{"formula": "Co2FePb", "sg": "No. 225", "xc": "v2-sregTM", "DOS within ~0.2 eV of EF [states/eV per atom]": 0.606, "mean carrier speed at the Fermi energy [10⁵ m/s]": 3.246, "spin polarization around the Fermi energy [%]": -46.08, "maximum site-projected spin moment [Bohr magnetons]": 3.046}
{"formula": "CsRbZn2Bi2", "sg": "P4mm", "xc": "r²SCAN", "DOS within ~0.2 eV of EF [states/eV per atom]": 0.138}
{"formula": "MnGa2Al6", "sg": "P-62m", "xc": "LDA", "remark": "doubtful", "DOS within ~0.2 eV of EF [states/eV per atom]": 0.322}
{"formula": "SrCuAg", "sg": "P-6m2", "xc": "rSCAN", "DOS within ~0.2 eV of EF [states/eV per atom]": 0.390}
{"formula": "VIr3", "sg": "No. 194", "xc": "r²SCAN", "DOS within ~0.2 eV of EF [states/eV per atom]": 0.373}
{"formula": "VRh7", "sg": "Fm-3m", "xc": "PBEsol+SOC", "DOS within ~0.2 eV of EF [states/eV per atom]": 0.981}
{"formula": "Ti2AlN", "sg": "P63/mmc", "case": "-1% biaxial strain in the (0001) plane", "xc": "MS-B86bl", "DOS within ~0.2 eV of EF [states/eV per atom]": 0.440, "energy relative to the unstrained structure [meV per atom]": 2.934, "mean in-plane stress σ∥ (positive = tensile) [GPa]": -3.479}
{"formula": "WPd2Ag", "sg": "No. 123", "xc": "LDA+SOC", "DOS within ~0.2 eV of EF [states/eV per atom]": 0.493, "mean carrier speed at the Fermi energy [10⁵ m/s]": 5.205}
{"formula": "Sc2N", "sg": "No. 164", "case": "using the Sc2O cell parameters", "xc": "AM05", "DOS within ~0.2 eV of EF [states/eV per atom]": 0.929, "mean carrier speed at the Fermi energy [10⁵ m/s]": 2.468}
{"formula": "Pt2Cu2Al", "sg": "I4/mmm", "case": "on the lattice of Co2Cu2Al", "xc": "LDA", "DOS within ~0.2 eV of EF [states/eV per atom]": 0.234}
{"formula": "ordered NbAs0.5P0.5", "sg": "No. 44", "xc": "LAK", "DOS within ~0.2 eV of EF [states/eV per atom]": 0.162, "mean carrier speed at the Fermi energy [10⁵ m/s]": 3.417}
{"formula": "TaMoPt2Al4", "sg": "No. 47", "xc": "r²SCAN+SOC", "DOS within ~0.2 eV of EF [states/eV per atom]": 0.534}
{"formula": "VS2", "sg": "No. 186", "xc": "r²SCAN+D3(BJ)-ATM", "remark": "not the ground state; doubtful", "DOS within ~0.2 eV of EF [states/eV per atom]": 0.735}
{"formula": "L12 HfPt3", "sg": "No. 221", "case": "-2.25% (001) biaxial strain", "xc": "LDA", "DOS within ~0.2 eV of EF [states/eV per atom]": 0.087, "energy relative to the unstrained structure [meV per atom]": 22.62, "mean in-plane stress σ∥ (positive = tensile) [GPa]": -10.70}
{"formula": "Y2Ru3Ni", "sg": "No. 166", "case": "using the Sc2Ru3Ni cell parameters", "xc": "r²SCAN", "DOS within ~0.2 eV of EF [states/eV per atom]": 0.548, "Drude ħω_p (rms average over x, y and z) [eV]": 3.681, "ħω_p,ab [eV]": 4.341, "Drude ħω_p (c-axis component) [eV]": 1.724, "orientationally averaged ρλ figure of merit [10⁻¹⁶ Ω m²]": 17.38, "ρλ perpendicular to the c-axis [10⁻¹⁶ Ω m²]": 12.58}
{"formula": "MoNi2Al", "sg": "No. 123", "xc": "r²SCAN", "DOS within ~0.2 eV of EF [states/eV per atom]": 0.827, "Drude ħω_p (rms average over x, y and z) [eV]": 5.766, "ħω_p,ab [eV]": 6.234, "Drude ħω_p (c-axis component) [eV]": 4.692, "orientationally averaged ρλ figure of merit [10⁻¹⁶ Ω m²]": 6.930, "ρλ perpendicular to the c-axis [10⁻¹⁶ Ω m²]": 5.900}
{"formula": "Nb6MoRh", "sg": "No. 65", "xc": "r²SCAN", "DOS within ~0.2 eV of EF [states/eV per atom]": 0.580}
{"formula": "Ti2GeO", "sg": "R3m", "xc": "r²SCAN-L", "DOS within ~0.2 eV of EF [states/eV per atom]": 0.606, "mean carrier speed at the Fermi energy [10⁵ m/s]": 2.660}
{"formula": "Zr2CS MAX phase", "case": "+3% (10-10) biaxial strain", "xc": "LDA", "DOS within ~0.2 eV of EF [states/eV per atom]": 0.209}
{"formula": "CuAu-I-type MnPd", "xc": "PBEsol", "remark": "not the ground state", "DOS within ~0.2 eV of EF [states/eV per atom]": 0.447, "spin polarization around the Fermi energy [%]": -39.72, "maximum site-projected spin moment [Bohr magnetons]": 3.950, "experiment": "MnPd (CuAuI type, P4/mmm): ordered moment 4.4 μB (for Mn, 298 K, neutron diffraction)"}
{"formula": "CoNi3", "sg": "No. 139", "xc": "AM05", "DOS within ~0.2 eV of EF [states/eV per atom]": 1.283, "mean carrier speed at the Fermi energy [10⁵ m/s]": 2.535, "spin polarization around the Fermi energy [%]": -75.10, "maximum site-projected spin moment [Bohr magnetons]": 1.685, "experiment": "CoNi3 (alloy, Fm-3m): ordered moment 1.9 μB (for Co, neutron diffuse scattering)"}
{"formula": "cubic perovskite LaFeO3", "xc": "BLYP", "DOS within ~0.2 eV of EF [states/eV per atom]": 0.481, "spin polarization around the Fermi energy [%]": -55.49, "maximum site-projected spin moment [Bohr magnetons]": 2.792, "experiment": "LaFeO3 (Pnma): ordered moment 4.6 μB (for Fe)"}
{"formula": "LaAg3Ga", "sg": "No. 8", "xc": "LDA", "DOS within ~0.2 eV of EF [states/eV per atom]": 0.463}
{"formula": "Ru2Si3", "sg": "No. 139", "xc": "rev-vdW-DF2", "DOS within ~0.2 eV of EF [states/eV per atom]": 0.755, "spin polarization around the Fermi energy [%]": -17.55, "maximum site-projected spin moment [Bohr magnetons]": 0.345}
{"formula": "LaAg3In2", "sg": "No. 65", "xc": "LAK", "DOS within ~0.2 eV of EF [states/eV per atom]": 0.395}
{"formula": "ScTiZn", "sg": "No. 129", "xc": "LDA", "DOS within ~0.2 eV of EF [states/eV per atom]": 0.979}
{"formula": "TiCuZn", "sg": "P4mm", "case": "on the lattice of TiRhZn", "xc": "AM05", "DOS within ~0.2 eV of EF [states/eV per atom]": 0.924, "spin polarization around the Fermi energy [%]": -0.69, "maximum site-projected spin moment [Bohr magnetons]": 0.410}
{"formula": "YIrAl", "sg": "No. 189", "xc": "HSE06", "DOS within ~0.2 eV of EF [states/eV per atom]": 0.556}
{"formula": "NbIr", "sg": "No. 65", "xc": "LDA", "DOS within ~0.2 eV of EF [states/eV per atom]": 0.785, "mean carrier speed at the Fermi energy [10⁵ m/s]": 4.428}
{"formula": "Sc4SbGaN2", "sg": "No. 187", "xc": "optB86b-vdW", "DOS within ~0.2 eV of EF [states/eV per atom]": 0.463}
{"formula": "ordered Ta0.5Nb1.5Se", "sg": "No. 99", "case": "-1.5% (001) biaxial strain", "xc": "vdW-DF-cx", "DOS within ~0.2 eV of EF [states/eV per atom]": 0.697, "energy relative to the unstrained structure [meV per atom]": 9.354, "mean in-plane stress σ∥ (positive = tensile) [GPa]": -5.165}
{"formula": "HfMnPtRh", "sg": "No. 216", "xc": "r²SCAN", "DOS within ~0.2 eV of EF [states/eV per atom]": 0.632, "mean carrier speed at the Fermi energy [10⁵ m/s]": 5.301, "spin polarization around the Fermi energy [%]": -17.55, "maximum site-projected spin moment [Bohr magnetons]": 4.277}